Calculated properties

HgB2C8N8 (P-3m1, #164), +3% biaxial strain parallel to (0001) by HSE06+D3 => unit cell dimension a 8.066 angstrom, cell parameter along the c axis 5.865 angstrom, ρ 2.162 g/cm^3, average distance from each atom to its closest neighbor 1.262 angstrom, min. N–1NN distance 1.150 angstrom, maximum first-shell N–neighbour separation r_max 1.153 angstrom; vs experiment: unstrained HgB2C8N8 (P-3m1): a = 7.817, c = 6.017 Å
AlGeO3 (P-31m), at 2.5 GPa by r2SCAN meta-GGA => unit cell dimension a 4.802 angstrom, cell parameter along the c axis 5.738 angstrom, ρ 4.277 g/cm^3, average distance from each atom to its closest neighbor 1.802 angstrom, min. Ge–1NN distance 1.781 angstrom, maximum first-shell Ge–neighbour separation r_max 1.781 angstrom
Mo3Ag (P2/m) by r2SCAN meta-GGA => unit cell dimension a 2.657 angstrom, cell parameter along the b axis 4.478 angstrom, cell parameter along the c axis 5.502 angstrom, ρ 10.28 g/cm^3, average distance from each atom to its closest neighbor 2.657 angstrom, conventional unit-cell parameter β 102.4 degrees
Ga2BP3 (P3m1, #156), -0.75% biaxial strain parallel to (0001) by r2SCAN meta-GGA => unit cell dimension a 3.620 angstrom, cell parameter along the c axis 9.055 angstrom, ρ 3.930 g/cm^3, average distance from each atom to its closest neighbor 2.155 angstrom, min. P–1NN distance 1.961 angstrom, maximum first-shell P–neighbour separation r_max 2.347 angstrom
ordered Si0.5Ge0.375Sn0.125 (Cm, #8), -1% biaxial strain parallel to (001) by DFT (PBEsol) => unit cell dimension a 14.17 angstrom, cell parameter along the b axis 3.964 angstrom, cell parameter along the c axis 6.573 angstrom, ρ 4.056 g/cm^3, average distance from each atom to its closest neighbor 2.394 angstrom, min. Ge–1NN distance 2.356 angstrom
MoRuIrO6 (P3m1, #156), -1% biaxial strain parallel to (0001) by r2SCAN meta-GGA => unit cell dimension a 3.446 angstrom, cell parameter along the c axis 8.377 angstrom, ρ 9.354 g/cm^3, average distance from each atom to its closest neighbor 2.079 angstrom, min. O–1NN distance 2.043 angstrom, maximum first-shell O–neighbour separation r_max 2.441 angstrom
MgAl2Si2 (P-3m1) by DFT (PBEsol) => unit cell dimension a 4.060 angstrom, cell parameter along the c axis 6.596 angstrom, ρ 2.371 g/cm^3, average distance from each atom to its closest neighbor 2.555 angstrom; vs experiment: MgAl2Si2 (P-3m1): a = 4.05, c = 6.74 Å (nanostructure)
KBeP (P63/mmc) by r2SCAN meta-GGA => unit cell dimension a 3.739 angstrom, cell parameter along the c axis 10.30 angstrom, ρ 2.105 g/cm^3, average distance from each atom to its closest neighbor 2.560 angstrom
ordered Si0.5Ge0.5 (P3m1, #156), external pressure of 1.5 GPa by HSE06 hybrid DFT => unit cell dimension a 3.897 angstrom, cell parameter along the c axis 15.98 angstrom, ρ 3.980 g/cm^3, average distance from each atom to its closest neighbor 2.388 angstrom, min. Ge–1NN distance 2.387 angstrom, maximum first-shell Ge–neighbour separation r_max 2.404 angstrom
ReSTe (F-43m, #216) by r2SCAN meta-GGA => unit cell dimension a 10.13 angstrom, ρ 8.827 g/cm^3, average distance from each atom to its closest neighbor 2.494 angstrom, average distance between Te and its 3 nearest neighbours 2.820 angstrom; vs experiment: a = 10.057 Å (diffraction)
Zr3Ti3CoSe2 (P-62m) by r2SCAN meta-GGA => unit cell dimension a 7.159 angstrom, cell parameter along the c axis 3.503 angstrom, ρ 6.773 g/cm^3, average distance from each atom to its closest neighbor 2.630 angstrom
NbCo2Cu (Immm, #71) by DFT (PBEsol) => unit cell dimension a 4.074 angstrom, cell parameter along the b axis 4.076 angstrom, cell parameter along the c axis 5.794 angstrom, ρ 9.468 g/cm^3, average distance from each atom to its closest neighbor 2.500 angstrom, average distance between Nb and its 8 nearest neighbours 2.500 angstrom
TiCrRu5Ir (Amm2, #38), external pressure of 8 GPa by r2SCAN meta-GGA => unit cell dimension a 3.739 angstrom, cell parameter along the b axis 7.551 angstrom, cell parameter along the c axis 7.532 angstrom, ρ 12.45 g/cm^3, average distance from each atom to its closest neighbor 2.584 angstrom, min. Cr–1NN distance 2.550 angstrom
Hf2Ir (I4/mcm) by r2SCAN meta-GGA => unit cell dimension a 6.438 angstrom, cell parameter along the c axis 5.741 angstrom, ρ 15.33 g/cm^3, average distance from each atom to its closest neighbor 2.776 angstrom
CuBC4N4 (copper(I) tetracyanoborate) (P-43m, #215) by r2SCAN meta-GGA => unit cell dimension a 5.386 angstrom, ρ 1.897 g/cm^3, average distance from each atom to its closest neighbor 1.273 angstrom, min. B–1NN distance 1.583 angstrom, maximum first-shell B–neighbour separation r_max 1.583 angstrom; vs experiment: a = 5.431 Å (X-ray diffraction), density 1.849 g/cm³ (from X-ray cell)
ordered Ga0.2Al0.8P0.2Sb0.8 (R3m, #160), +1% biaxial strain parallel to (0001) by r2SCAN meta-GGA => unit cell dimension a 4.307 angstrom, cell parameter along the c axis 52.02 angstrom, ρ 4.147 g/cm^3, average distance from each atom to its closest neighbor 2.587 angstrom, min. P–1NN distance 2.379 angstrom, maximum first-shell P–neighbour separation r_max 2.567 angstrom